First-principles data

According to r²SCAN+rVV10, Sr2SnPbO6 (space group Cm) has a volume of 15.5 A^3/atom.

At the r²SCAN+D3(BJ) level, AsFSe₅ (space group P1, #1) shows an enthalpy of formation of -0.37 eV atom⁻¹.

At the PBEsol level, MoNbSi₂ (space group Imm2, #44) shows a volume of 15.7 A^3/atom.

According to PBEsol, Al₃CuNiPt (space group P3m1, #156) has a ρ(300 K) of 9.9 micro-ohm cm.

According to PBEsol, zirconium germanate (space group I4₁/a, #88) (under biaxial strain of -0.75% in the (001) plane) (remark: without LO-TO splitting) has a highest phonon wavenumber at q = 0 (without LO–TO splitting) of 778 cm-1. In experiments on unstrained ZrGeO4 (I41/a), the highest zone-centre phonon is 802 cm⁻¹ (powder, Raman spectroscopy).

According to r2SCAN, double perovskite GeLa₂MgO₆ (+3% uniaxial deformation along [112̄0]) (remark: without LO-TO splitting) has a highest phonon wavenumber at q = 0 (without LO–TO splitting) of 707 cm-1.

At the PBEsol level, MoIr2Al (space group P4/mmm) shows a volume of 14.0 A^3/atom.

At the PET-OMat-S (machine-learned potential) level, C₄MoSiV₂ (space group P3m1, #156) shows a min. optical phonon freq. at Γ (imag. as negative) of 62.14 cm-1.